## Y2Pt2In(100) surface (No. 127), 7.7-Å-thick slab
r2SCAN+SOC results
remark: doubtful
mean density of states in a window of roughly ±0.2 eV centred on EF: 0.634 states/eV per atom

## Mg4Pd2Sn5 (No. 10), neutral Mg vacancy (V_Mg) (next to 4 Pd), pure-element reservoirs, 33-atom supercell
PET-OMat-S (machine-learned potential) results
defect formation energy: 1.53 eV

## ZrSnPtS6 (Cm)
rev-vdW-DF2 results
enthalpy of formation: -0.87 eV per atom

## Mn4Co3Ni(100) surface (No. 139), 10.0-Å-thick slab
PET-OMat-S (machine-learned potential) results
surface energy: 2.25 J m-2

## MnCu2Zn6(010) surface (No. 12), 5.7-Å-thick slab
PBEsol results
remark: not the ground state
net spin moment: 0.41 Bohr magnetons per atom

## KRhTe2 (R-3m), neutral O interstitial, 28-atom cell
HLE17 results
computed max. energy gap near EF: 0.702 eV
computed E_LUMO − E_HOMO: 0.702 eV

## Zr4AgZn(101) surface (No. 123), 9.4-Å-thick slab
LDA results
mean density of states in a window of roughly ±0.2 eV centred on EF: 1.129 states/eV per atom

## 1T-TiS2 (No. 164)
HSE06 results
computed max. energy gap near EF: 0.608 eV
computed E_LUMO − E_HOMO: 0.608 eV
measured: band gap = 0.3 eV (give or take 0.1, an indirect gap, at an unstated temperature, by angle-resolved photoemission, on a nearly stoichiometric sample)

## MnRu2As (No. 225)
LDA results
remark: doubtful: it includes the strain energy of another functional's geometry
enthalpy of formation: 0.01 eV per atom

## BeZnTe2 (No. 156), neutral Te-on-Zn antisite (Te_Zn), pure-element reservoirs, 36-atom supercell
r2SCAN+D4 results
defect formation energy: 3.41 eV

## perovskite LaNiO3(11-20) surface (No. 167), 8.1-Å-thick slab
PBEsol results
remark: doubtful
E_vac − EF: 5.47 eV

## FeF3 (No. 141), Zn incorporated on the Fe sublattice (Zn_Fe), 1/8 substitution
PBEsol+DMFT results
largest long-lived d-shell local moment in the paramagnetic state: 4.796 μB
largest instantaneous d-shell moment m_inst: 4.815 μB

## WMoAl10 (P312), Sn substituting for Al (site 1 of 5), 1 in 30
r2SCAN results
unit cell dimension a: 4.897 Å
unit-cell edge length c: 8.855 Å
average bond length at the dopant site (12 nearest neighbors): 2.847 Å
relative change in volume per atom: 1.595 %

## Ga6AlBAs8 (No. 6), neutral Al-on-Ga antisite (Al_Ga) (site 5 of 6), pure-element reservoirs, 64-atom supercell
PBEsol results
defect formation energy: -0.24 eV

## BaAu3Si (No. 12), neutral Ba-on-Au antisite (Ba_Au) (8-fold site), 30-atom supercell
BEEF-vdW results
mean density of states in a window of roughly ±0.4 eV centred on EF: 0.415 states/eV per atom

## Hg2ZnS3(010) surface (No. 36), 3.5-Å-thick slab
r2SCAN results
E_vac − E_CBM: 4.07 eV

## SrScAs (P4/nmm), (100) surface, 10.6 Å film
HSE06 results
remark: doubtful: it includes the strain energy of another functional's geometry
surface energy: 0.79 J m-2

## SrNiGe2 (R-3m), (11-20) surface, 4.0 Å film
PBEsol results
mean density of states in a window of roughly ±0.2 eV centred on EF: 0.806 states/eV per atom

## cubic Rb2PdI6(111) surface, 12.8-Å-thick slab
LAK results
computed Eg^dir: 0.490 eV

## Ni2Cu7 (No. 189), Pd incorporated on the Cu sublattice (Pd_Cu) (13-fold site), dopant: Pd, 7.14%
PBEsol results
mean density of states in a window of roughly ±0.4 eV centred on EF: 0.701 states/eV per atom

## LuScO3(11-20) surface (No. 194), 3.5-Å-thick slab
r2SCAN results
ionization energy: 5.83 eV

## La6ZnIn (No. 139)
SevenNet-l3i5 (machine-learned potential) results
remark: doubtful: it relaxed to a cell whose proportions differ from the given one's by over 8%
enthalpy of formation: -0.20 eV per atom

## Pt2AgB(110) surface (No. 11), 12.5-Å-thick slab
PBEsol results
surface energy: 1.61 J m-2

## YTi3O6 (No. 146)
PBEsol results
enthalpy of formation: -3.08 eV per atom